Calculated properties

Calculations on CuMoSe2F [P-6m2, No. 187] with r²SCAN yield a formation energy of -0.87 eV per atom.

Calculations on Cs2Al2Si3O10 [Fdd2, No. 43] with r²SCAN yield a formation energy of -3.04 eV per atom.

With r²SCAN, we obtain for Sc2Mo3O12 [Pbcn] a formation energy of -2.67 eV per atom.

With r²SCAN+U, we obtain for TlCrVO7 [P1, No. 1] a formation energy of -1.64 eV per atom.

Calculations on Ca2O(OH)2 [R-3m, No. 166] with r²SCAN+rVV10 yield a formation energy of -2.39 eV per atom.

With r²SCAN, we obtain for Ca2CuSi [Amm2] a formation energy of -0.36 eV per atom.

Calculations on barium metaniobate [Pbam, No. 55] with r²SCAN+rVV10 yield a formation energy of -3.17 eV per atom.

Calculations on InVO4 [Cmcm] with r²SCAN yield a formation energy of -2.28 eV per atom.

With r²SCAN, we obtain for Hf2Sb2N [P-3m1, No. 164] a formation energy of -0.89 eV per atom.

Calculations on LaAu3O6 [C2/m] with r²SCAN+rVV10 yield a formation energy of -1.14 eV per atom.

With vdW-DF3-opt2, we obtain for TlAsO3 [R-3] a formation energy of -1.24 eV per atom.

With HSE06+D3, we obtain for Tl6Se2IBr [Pmn2_1, No. 31] a formation energy of -0.52 eV per atom.

Calculations on BaLaBrF4 [R3m] with r²SCAN+D3 yield a formation energy of -4.00 eV per atom.

When PbF2 (Fm-3m) is measured, the formation enthalpy is -675.99 kJ/mol (beta, 298.15 K). Calculations on cubic lead(II) fluoride with HSE06+D3 yield a formation energy of -2.38 eV per atom.

Calculations on Hf7Rh8Hg3Cd2 [P4/mmm] with r²SCAN+rVV10 yield a formation energy of -0.67 eV per atom.

Calculations on L10 FeNi [P4/mmm, No. 123] with r²SCAN yield a formation energy of -0.10 eV per atom.

With r²SCAN, we obtain for CsBS2 [P-6m2, No. 187] a formation energy of -0.99 eV per atom.

Calculations on KAc2Te3 [P-3m1, No. 164] with r²SCAN yield a formation energy of -1.77 eV per atom.

With GGA-PBE, we obtain for CaYPd2 [Fm-3m, No. 225] a formation energy of -0.78 eV per atom.

Calculations on Fe3GaAlB3 [Pmma] with r²SCAN yield a formation energy of -0.23 eV per atom.

Calculations on Pt2B2N [I4/mmm, No. 139] with GGA-PBE yield a formation energy of -0.29 eV per atom.

In experiments on GaAs (zincblende, F-43m), the formation enthalpy is -74 kJ/mol. Calculations on wurtzite gallium arsenide [P6_3mc, No. 186] with r²SCAN yield a formation energy of -0.44 eV per atom.

Experimentally, BaSiO3 (P212121) has a formation enthalpy of -1623.6 kJ/mol (298 K). Calculations on BaSiO3 [P212121] with r²SCAN+rVV10 yield a formation energy of -3.27 eV per atom.

With r²SCAN, we obtain for ReOsAl3Si [Amm2, No. 38] a formation energy of -0.54 eV per atom.

Calculations on Ba2ThP2 [P-3m1, No. 164] with r²SCAN+rVV10 yield a formation energy of -1.30 eV per atom.

Calculations on Li2TiTeO6 [P-31c, No. 163] with r²SCAN yield a formation energy of -2.14 eV per atom.

Experimentally, PtTe2 (P-3m1) has a formation enthalpy of -14 kcal/mol (298 K). Calculations on platinum ditelluride [P-3m1, No. 164] with rev-vdW-DF2 yield a formation energy of -0.38 eV per atom.

Calculations on Ru5Ir3B4 [P-6m2] with r²SCAN yield a formation energy of -0.21 eV per atom.

Calculations on Y3InO6 [Ia-3, No. 206] with r²SCAN yield a formation energy of -3.34 eV per atom.

Calculations on C54 TiGe2 [Fddd] with r²SCAN yield a formation energy of -0.39 eV per atom.

Measurements on YOCl (P4/nmm) find a formation enthalpy of -1005 kJ/mol (powder, 298 K, solution calorimetry in 4 N HCl). With r²SCAN+rVV10, we obtain for YOCl [R-3m] a formation energy of -3.50 eV per atom.

Measurements on La2Sb (I4/mmm) find a formation enthalpy of -293.8 kJ/mol (300 K, direct-reaction isoperibol calorimetry). With GGA-PBE, we obtain for La2Sb [I4/mmm, No. 139] a formation energy of -0.91 eV per atom.